Simulation summary

Cs₃CoBr₅ (#140), (001)-plane biaxial strain: +1%
functional: rSCAN
largest local spin magnetic moment μ_spin: 2.460 μ_B

FeCoPdNi (#47), +3% uniaxial strain parallel to [010]
functional: SevenNet-l3i5 (machine-learned potential)
E_strain: 3.779 meV per atom
uniaxial tensile stress (negative in compression): 3.317 GPa

CdCl2-type nickel dichloride (#166)
functional: LDA+U
remark: doubtful
me*: 1.77 m₀

Ni3Sb (Pmmn), -2% uniaxial strain along [001]
functional: DFT (PBE)
computed band gap Eg: 0.00 eV

tellurium (Te) (#12)
functional: DFT (PBE)
remark: doubtful: the k-mesh, or the interpolation on it, may be too coarse
density of states N(E) averaged over approximately EF ± 0.2 eV: 0.295 states/eV per atom
average band velocity magnitude at EF: 6.325 10⁵ m/s

cubic boron arsenide
functional: r2SCAN meta-GGA
total (electronic + ionic) dielectric constant: 9.4

Sc₂WN₂O₂ (#187)
functional: DFT (PBEsol)
density: 6.592 g/cm^3
mean NN distance: 2.087 Å
unit-cell edge length a: 3.247 Å
lattice parameter c: 9.210 Å
⟨dNN⟩ (W site, 3-fold coordination): 1.875 Å

Ag₂ZnCrF₇ (#74)
functional: PBE+U
formation energy per atom: -2.28 eV per atom

zirconium oxide (ZrO₂) (#29), -3% equibiaxial strain in (001), other strain components zero
functional: WC
remark: doubtful
hole effective mass (harmonic mean over directions): 1.466 m₀

CaTaO3 (Pm-3m)
functional: SevenNet-l3i5 (machine-learned potential)
formation energy per atom: -2.76 eV per atom

In₃GaSe₄ (#156)
functional: DFT-LDA
remark: doubtful: it includes the strain energy of another functional's geometry
formation energy per atom: -0.46 eV per atom

Sr₂SnZrO₆ (#123)
functional: r2SCAN meta-GGA
cell volume per atom: 13.8 Å3/atom

Ga₃PAs₂ (#156)
functional: GLLB-SC
hole effective mass (harmonic mean over directions): 0.154 m₀

Mg₂HgS₂Se (#8), in the unit cell of Cd₂HgS₂Se
functional: MACE-MPA-0 (machine-learned potential)
min. optical phonon freq. at Γ (imag. as negative): 42.13 cm⁻¹

51R-silicon carbide, +1.5% uniaxial strain parallel to [0001]
functional: r2SCAN meta-GGA
cell volume per atom: 10.5 Å3/atom
measured: unstrained SiC (51-layer polytype, R3m): volume 10.34 Å³/atom (diffraction)

gold monochloride (AuCl) (#141)
functional: DFT (PBE)
cell volume per atom: 27.9 Å3/atom